[r²SCAN] tetragonal BeHg4Te5 (I-4, no. 82), +1.6% biaxial strain in the (001) plane: lattice parameter along the a axis = 10.23 Å, unit cell dimension c = 6.269 Å, density = 7.342 g/cc, average nearest-neighbor distance ⟨dNN⟩ = 2.662 Å, minimum distance from Te to its nearest neighbors = 2.482 Å, maximum distance from Te to its first-shell neighbors = 2.843 Å
[HSE] β-RbCrCl3 (C2/m, no. 12): lattice parameter along the a axis = 12.41 Å, lattice parameter b = 7.111 Å, unit cell dimension c = 6.475 Å, density = 2.850 g/cc, average nearest-neighbor distance ⟨dNN⟩ = 2.577 Å, conventional unit cell angle β = 95.93 degrees
[r²SCAN] trigonal CsK5P2 (P3m1, no. 156): lattice parameter along the a axis = 5.720 Å, unit cell dimension c = 10.42 Å, density = 2.195 g/cc, average nearest-neighbor distance ⟨dNN⟩ = 3.355 Å
[rVV10] triclinic C17H22B10 (P-1, no. 2), at 0.5 GPa (remark: doubtful): lattice parameter along the a axis = 6.643 Å, lattice parameter b = 11.57 Å, unit cell dimension c = 12.42 Å, change in cell volume = -3.339 % [expt.: C17H22B10 (P-1): a = 6.971, b = 11.76, c = 12.98 Å (single crystal, 293 K, single-crystal X-ray diffraction, on the paper's own axes)]
[GGA-PBEsol] Mn3CoNi4 (P4/mmm), +1.5% biaxial strain in the (001) plane: lattice parameter along the a axis = 2.461 Å, unit cell dimension c = 14.09 Å, density = 8.924 g/cc, average nearest-neighbor distance ⟨dNN⟩ = 2.461 Å, minimum distance from Co to its nearest neighbors = 2.461 Å, maximum distance from Co to its first-shell neighbors = 2.464 Å
[HSE] monoclinic Y2OS2 (P2_1/c, no. 14): lattice parameter along the a axis = 8.256 Å, lattice parameter b = 6.868 Å, unit cell dimension c = 6.844 Å, density = 4.475 g/cc, average nearest-neighbor distance ⟨dNN⟩ = 2.445 Å, conventional unit cell angle β = 99.42 degrees [expt.: a = 8.255, b = 6.885, c = 6.853 Å (293 K, X-ray diffraction, on the paper's own axes)]
[GGA-PBEsol] GaAl2PAs2 (Imm2), -3% biaxial strain in the (100) plane: lattice parameter along the a axis = 4.044 Å, lattice parameter b = 11.53 Å, unit cell dimension c = 5.432 Å, density = 3.994 g/cc, average nearest-neighbor distance ⟨dNN⟩ = 2.360 Å, minimum distance from As to its nearest neighbors = 2.406 Å
[GGA-PBEsol] tetragonal SrNiMnGe2 (I-4m2, no. 119), -1% biaxial strain in the (110) plane: lattice parameter along the a axis = 4.130 Å, unit cell dimension c = 10.40 Å, density = 6.490 g/cc, average nearest-neighbor distance ⟨dNN⟩ = 2.559 Å, minimum distance from Ge to its nearest neighbors = 2.397 Å, maximum distance from Ge to its first-shell neighbors = 2.397 Å
[r²SCAN] hexagonal GaB2As3 (P6_3mc, no. 186), -0.5% biaxial strain in the (0001) plane: lattice parameter along the a axis = 3.547 Å, unit cell dimension c = 18.03 Å, density = 5.345 g/cc, average nearest-neighbor distance ⟨dNN⟩ = 2.137 Å, minimum distance from As to its nearest neighbors = 2.077 Å, maximum distance from As to its first-shell neighbors = 2.428 Å
[GGA-PBEsol] Ag2In5 (C2/m): lattice parameter along the a axis = 5.542 Å, lattice parameter b = 3.310 Å, unit cell dimension c = 17.26 Å, density = 8.354 g/cc, average nearest-neighbor distance ⟨dNN⟩ = 2.999 Å, conventional unit cell angle β = 97.35 degrees
[r²SCAN] beta-zirconium monosilicide (Cmcm, no. 63), -2% uniaxial strain along [001]: lattice parameter along the a axis = 3.811 Å, lattice parameter b = 9.965 Å, unit cell dimension c = 3.681 Å, density = 5.669 g/cc, average nearest-neighbor distance ⟨dNN⟩ = 2.574 Å, minimum distance from Si to its nearest neighbors = 2.417 Å [expt.: ZrSi (Cmcm): a = 3.764, b = 9.917, c = 3.748 Å (diffraction, on the paper's own axes); unstrained ZrSi (B27 orthorhombic, Pnma): density 5.56 g/cm³]
[r²SCAN] monoclinic Ni3AlZn2Ga (C2/m, no. 12), -1.6% biaxial strain in the (010) plane: lattice parameter along the a axis = 5.560 Å, lattice parameter b = 8.086 Å, unit cell dimension c = 4.834 Å, density = 7.516 g/cc, average nearest-neighbor distance ⟨dNN⟩ = 2.418 Å, minimum distance from Zn to its nearest neighbors = 2.417 Å